First-principles data

With DFT-HSE06, we obtain for wurtzite InP (space group P6₃mc) a theoretical smallest direct gap of 1.121 eV. Measurements on InP (P63mc) find a band gap of 1.42 eV (nanostructure, 300 K, photoluminescence). With HSE06@PBE, we obtain for LiBiO3 (space group R3c) a theoretical smallest direct gap of 1.954 eV. Experimentally, LiBiO3 (Pccn) has an optical gap of 1.8 eV (diffuse reflectance). Calculations on W2MoO9 (space group Cmmm) (+1% biaxial strain in the (001) plane) with WC (remark: doubtful: the gap is so narrow that the bands may be crossed or inverted) yield a theoretical smallest direct gap of 0.848 eV. With DFT-PBEsol, we obtain for Al₂Ga₃InP₆ (space group R3) (+0.5% uniaxial strain along [1-100]) a theoretical smallest direct gap of 1.246 eV. With MS2, we obtain for ordered W₀.₇₅Mo₀.₂₅S₁.₅Se₀.₅ (space group Imm2) (-1% biaxial strain in the (010) plane) a theoretical smallest direct gap of 1.216 eV. Calculations on ordered ZnSn₀.₅Ge₀.₅O₃ (space group R3) (+0.75% biaxial strain in the (0001) plane) with HSE06@PBE yield a theoretical smallest direct gap of 2.843 eV. Calculations on ordered CdSe₀.₂₅Te₀.₇₅ (space group Pm) with r²SCAN+rVV10 yield a theoretical smallest direct gap of 0.937 eV. With HSE06@PBE, we obtain for 6H-ZnS (space group P63mc) (+0.8% biaxial strain in the (0001) plane) a theoretical smallest direct gap of 3.343 eV. When unstrained ZnS (6H, P63mc) is measured, the band gap is 3.84 eV. Calculations on ordered In₀.₅Sc₀.₅N (space group P3m1) with SCAN yield a theoretical smallest direct gap of 1.749 eV. Calculations on zinc-blende CdS (space group F-43m) (at 4 GPa) with HSE06@PBE yield a theoretical smallest direct gap of 2.166 eV. Experiment gives CdS (sphalerite, F-43m) at ambient pressure a band gap of 2.42 eV (298 K). With r²SCAN0, we obtain for LaNbO4 (space group P-4m2) (on the lattice of LuNbO4) a theoretical smallest direct gap of 3.476 eV. Measurements on unstrained LaNbO4 (monoclinic fergusonite, C2/c) find a band gap of 4.35 eV (powder, UV-vis diffuse reflectance). Calculations on Mo₂O₁₂TeW (space group Imm2) with DFT-PBEsol yield a theoretical smallest direct gap of 0.384 eV. With DFT (LDA), we obtain for Sn4S2SeTe (space group Pm) (+1% biaxial strain in the (100) plane) a theoretical smallest direct gap of 0.762 eV. With HSE06@PBE, we obtain for Y2GeSiO7 (space group Cm) (+2% uniaxial strain along [001]) a theoretical smallest direct gap of 6.349 eV. Calculations on Ba3CdP2O (space group P4/mmm) (on the lattice of Ba3ZnP2O) with PBE0 yield a theoretical smallest direct gap of 2.103 eV. With DFT-PBEsol, we obtain for O₅TiW (space group I4mm) a theoretical smallest direct gap of 0.635 eV. With HSEsol, we obtain for TiSn2S4Se2 (space group P-3m1) a theoretical smallest direct gap of 0.998 eV. With B3LYP, we obtain for InTe (space group C2/m) (remark: doubtful: the step to a band edge, which was taken from another method's bands, may not hold here) a theoretical smallest direct gap of 1.068 eV. Experimentally, InTe (tetragonal TlSe-type, I4/mcm) has a band gap of 0.4 eV (77 K, scanning tunnelling spectroscopy). Calculations on GeN₄Si₂ (space group R3m) (at 4 GPa) with HSE06@PBE yield a theoretical smallest direct gap of 4.041 eV. Calculations on Cd₃SSe₅Zn₃ (space group P3m1) with r²SCAN+D3(BJ) yield a theoretical smallest direct gap of 1.360 eV. With DFT-PBEsol, we obtain for a nanosheet of Sc₂SeTe₂ (+2.4% uniaxial strain in its plane, at right angles to a shortest lattice vector, other dimensions held) a theoretical smallest direct gap of 0.973 eV. With HSE06@PBE, we obtain for Br₅CsPbSn (space group Fmmm) a theoretical smallest direct gap of 3.501 eV. Calculations on Ga₇Te₁₀ (space group R32) (-2.4% uniaxial strain along [1-100]) with HSE06@PBE yield a theoretical smallest direct gap of 1.589 eV. Calculations on Br₄PbSn (space group P2/m) (+1.8% shear strain between [010] and [001]) with SCAN yield a theoretical smallest direct gap of 2.416 eV. Calculations on Cs3ZnBr5 (space group I4/mcm) (-4.5% biaxial strain in the (001) plane, other dimensions held) with HSE06@PBE yield a theoretical smallest direct gap of 5.048 eV. Calculations on ordered In₀.₅Al₀.₅Sb (space group R3m) (+1.5% biaxial strain in the (0001) plane, other dimensions held) with HSE06@PBE yield a theoretical smallest direct gap of 0.882 eV. Calculations on a nanosheet of ordered GeS₁.₅Se₀.₅ with HSE06@PBE yield a theoretical smallest direct gap of 1.041 eV. With RPBE, we obtain for CdZn3O4 (space group Cm) (+2% uniaxial strain along [100], other dimensions held) a theoretical smallest direct gap of 0.384 eV. Experiment gives CdZn3O4 (alloy, P63mc) a band gap of 2.46 eV (film, near-band-edge luminescence). With DFT-r2SCAN, we obtain for Ca2ZnH6 (space group I4/mmm) a theoretical smallest direct gap of 2.644 eV. Calculations on ordered Ba₀.₅Sr₀.₅TiO₃ (space group P4/mmm) with DFT-PBE yield a theoretical smallest direct gap of 2.075 eV. In the lab, Ba0.5Sr0.5TiO3 (alloy, Pm-3m) shows a smallest direct gap of 3.96 eV (film, optical transmittance). Calculations on ordered Cs₀.₇₅Rb₀.₂₅Cl (space group Cmmm) with RPBE yield a theoretical smallest direct gap of 5.249 eV. With HSE06@PBE, we obtain for Al₃As₅In₃P (space group P3m1) (+3% biaxial strain in the (0001) plane) a theoretical smallest direct gap of 1.209 eV.